Computed values

## wurtzite AlN [P63mc], at 5 GPa
PBEsol results
remark: without LO-TO splitting
highest phonon wavenumber at q = 0 (without LO–TO splitting): 735 cm-1
experiment: AlN (F-43m): highest zone-centre phonon = 646 cm⁻¹ (film, infrared spectroscopic ellipsometry)

## MoW<sub>2</sub>Si<sub>6</sub> [C222], +1.5% biaxial strain parallel to (001)
MACE-MPA-0 (machine-learned potential) results
remark: without LO-TO splitting
highest phonon wavenumber at q = 0 (without LO–TO splitting): 431 cm-1

## ZnSnO3 [R3m], +2.4% biaxial strain in the (0001) plane
LDA results
remark: without LO-TO splitting
highest phonon wavenumber at q = 0 (without LO–TO splitting): 574 cm-1

## Ga<sub>7</sub>P<sub>4</sub>As<sub>3</sub> [R3]
PET-MAD-S 1.6 (machine-learned potential) results
remark: without LO-TO splitting
highest phonon wavenumber at q = 0 (without LO–TO splitting): 359 cm-1